DFT results

According to r2SCAN+rVV10 with independent particles and HSE06's gap, at long wavelengths, Sc2Cl3 [C2/m] (gap: HSE06, wavelength: 589, thickness: 500) has a long-wave refractive index by independent particles of 2.86 and a long-wave birefringence by independent particles of 0.416.
According to r2SCAN meta-GGA, Ru9B7P [Pm] has an energy of formation of -0.3 eV/atom.
At the r2SCAN meta-GGA level, Li5Nd2Zn3Sb6 [R3m] shows a volume of 24 Å³/atom.
At the r2SCAN meta-GGA level, Ag2V2O7 [C2/m] shows a net moment of 0.0 μB/atom.
At the HSEsol level, KMg2AlTe4 [P3121] shows a volume of 34 Å³/atom.
According to the learned potential PET-OMat (on structures that it relaxed and DFT didn't), UHf2ZrN4 [R-3m] (ion: Cu, by: interstitial) has a migration barrier for interstitial Cu, by a learned potential of 0.44 eV and a migration barrier for interstitial Cu in all three directions, by a learned potential of 1.04 eV.
At the DFT (PBE) level, Li2Pt [Fm-3m] shows a volume of 18 Å³/atom. Experimentally, Li2Pt (P6/mmm) has a volume of 13.52 Å³/atom (diffraction).
At the r2SCAN meta-GGA level, wurtzite cadmium sulfide shows a density of 4.72 g/cm³ and an energy above competing phases of -416 meV/atom. As measured, CdS (P63mc) has a density of 4.82 g/cm³ (300 K).